DFT results

## Ti4CSb2N [P-3m1]
mBEEF results
volume: 14.4 Å³/atom

## InAl3Sb2As2 [R3m], on the lattice of InGa3Sb2As2
hybrid DFT (HSE06) results
calculated E_g^dir: 0.934 eV

## MgLiCuSnSe4 [I-4]
PET-OMAD-S (machine-learned potential) results
formation enthalpy: -0.70 eV per atom

## RuWO4 [I4_1md]
hybrid DFT (HSE06) results
calculated band gap: 0.98 eV

## Ga4SeS5 [Cm]
rVV10 results
electron band mass: 0.14 m0

## LiBiTe2 [R-3m]
DFT-PBEsol results
remark: doubtful
average ε_∞: 17.45
long-wavelength refractive index n_∞ averaged over polarisation directions: 4.178

## Ca2V2O7 [P-1]
PET-OMat-S (machine-learned potential) results
volume: 13.8 Å³/atom

## BaCdOSe [P6_3mc], +1.5% biaxial strain in the (0001) plane
rMS-RPBEl results
volume: 26.8 Å³/atom

## MgLuZn [P-62m]
PET-OMat-S (machine-learned potential) results
remark: without LO-TO splitting
ω_max(Γ): 266 cm^-1

## NiAg3 [Pm-3m]
DFT-PBEsol results
remark: doubtful
N(E) within ~0.2 eV of E_F: 0.523 states/eV per atom
average v_F: 4.828 10⁵ m/s

## Mo2N [R-3m], at 8 GPa
HISS+SOC results
volume: 11.4 Å³/atom
experimental value: Mo2N (I41/amd) at ambient pressure: volume = 11.76 Å³/atom (diffraction)

## W2TaAl [P4_2/mmc]
EAM (force field) results
wavenumber of the lowest-lying optical phonon at the Brillouin zone centre (negative if imaginary): 100.4 cm^-1